Ta3Co3GaSiAs (#19)
functional: DFT-r2SCAN
density: 12.18 g cm⁻³
E_compound − E_competing phases: 77 meV per atom
E_coh per atom: 5.83 eV atom⁻¹
electronic density of states at the Fermi level N(E_F): 0.23 per eV per atom

BeAl2SiO6 (#33), compare: mixture
functional: PBEsol against the same mixture relaxed again
PBEsol decomposition energy ΔE_decomp (compound minus competing-phase mixture): 25 meV per atom

ZnTiN2 (#4), (10-1)-oriented surface
functional: r2SCAN+rVV10
E_vac − E_VBM: 4.9 eV

SmTiO2N (#7)
functional: r2SCANh
remark: 4f levels left out
calculated E_g^dir: 2.90 eV

NbN (#189), (10-11)-oriented surface
functional: DFT-r2SCAN
specific surface energy: 2.4 J/m²

PrNiGa (Pnma), (211) surface, no spin
functional: DFT-r2SCAN
E_vac − E_F: 3.3 eV

MoO3 (#197)
functional: DFT-HSE06
calculated E_g^dir: 2.79 eV
observed: MoO3 (orthorhombic alpha-MoO3, Pnma): smallest direct gap 3.2 eV (nanostructure, diffuse reflectance spectroscopy)

GaCrO3 (#155)
functional: r2SCAN+U
magnetic moment: 0.0 μ_B/atom

LiGdHg14Be4Se20 (P1), (011) surface
functional: r2SCAN+rVV10
remark: perhaps lowered by a distortion
specific surface energy: 0.4 J/m²

GeMoO5 (#85), (001)-oriented surface
functional: r2SCAN+U+rVV10
specific surface energy: 0.4 J/m²

ordered W0.875Mo0.125 (#229)
functional: DFT-r2SCAN
bulk elastic modulus: 313 GPa

SrTh2SiBi2 (#164)
functional: r2SCAN+rVV10
magnetic moment: 0.0 μ_B/atom

Sr4Cu2ScInO6Se2 (P21/m)
functional: DFT-r2SCAN
magnetic moment: 0.0 μ_B/atom

LiMg12Ni4TcO18 (#129)
functional: r2SCAN+U
bulk elastic modulus: 173 GPa

Zr2Ta2SnC3Sb (P3m1), (0001) surface
functional: DFT-r2SCAN
specific surface energy: 0.1 J/m²

Li4Ta7PoO22 (#148)
functional: G0W0 with spin-orbit coupling
calculated bandgap energy: 2.3 eV

MgCd2BeTe4 (#82)
functional: DFT-HSE06
calculated E_g^dir: 2.48 eV

ErCu2Al3 (#191)
functional: DFT-r2SCAN
bulk elastic modulus: 111 GPa

Ca3LaAsTe2Se (#160)
functional: G₀W₀@r2SCAN (with r2SCAN's spin-orbit coupling added)
calculated lowest direct energy gap at the G0W0 level including spin–orbit interaction: 2.51 eV
lowest direct bandgap relative to the fundamental bandgap (one-shot GW with spin-orbit interaction): 0.56 eV

LiSr2Si3 (#70)
functional: DFT-r2SCAN
density: 3.07 g cm⁻³
E_compound − E_competing phases: -17 meV per atom
E_coh per atom: 3.71 eV atom⁻¹
electronic density of states at the Fermi level N(E_F): 0.08 per eV per atom

AcGe (#63), (010)-oriented surface
functional: DFT-r2SCAN
specific surface energy: 0.7 J/m²

CsNb6Sb6 (#166)
functional: r2SCAN+rVV10
formation energy from the elements: -0.4 eV atom⁻¹

MgHf12N6S12 (#162)
functional: DFT-r2SCAN
bulk elastic modulus: 98 GPa

BaTcO3 (#194)
functional: DFT-HSE06
calculated bandgap energy: 2.9 eV